DFT results

Q: What does PBEsol give for CdGaAsSe (space group R3m) (remark: without LO-TO splitting)?
A: The highest Γ-point phonon frequency is 247 cm-1.

Experimentally, unstrained Si (4-layer polytype, P63/mmc) has a highest zone-centre phonon of 516 cm⁻¹ (powder, Raman at room temperature).
Q: What does LDA give for hexagonal diamond Si ([1-100]–[0001] shear strain: +3%) (remark: without LO-TO splitting)?
A: The highest Γ-point phonon frequency is 508 cm-1.

Q: What does HSE06 give for tetragonal RuNi2Al3 (space group P4/mmm, no. 123) (remark: without LO-TO splitting)?
A: The highest Γ-point phonon frequency is 403 cm-1.

Q: What does PBEsol give for cubic NiAl7 (space group Fm-3m, no. 225) (remark: without LO-TO splitting)?
A: The highest Γ-point phonon frequency is 388 cm-1.

Task: estimate the r²SCAN result for rhombohedral Ba3Lu4O9 (space group R3, no. 146) (remark: without LO-TO splitting).
Answer: highest Γ-point phonon frequency 685 cm-1

Task: estimate the PBEsol result for tetragonal Cd3SnS4 (space group I-42m, no. 121) (lattice parameters set to Cd3SnSe4 values) (remark: without LO-TO splitting).
Answer: highest Γ-point phonon frequency 229 cm-1

Q: What does PET-OMat-S+D3(BJ) (machine-learned potential) give for InGa3Te2Se2 (space group R3m) (-0.5% biaxial strain in the (0001) plane) (remark: without LO-TO splitting)?
A: The highest Γ-point phonon frequency is 281 cm-1.

Task: estimate the HSEsol result for trigonal PbGe4C (space group P3m1, no. 156) (remark: without LO-TO splitting).
Answer: highest Γ-point phonon frequency 674 cm-1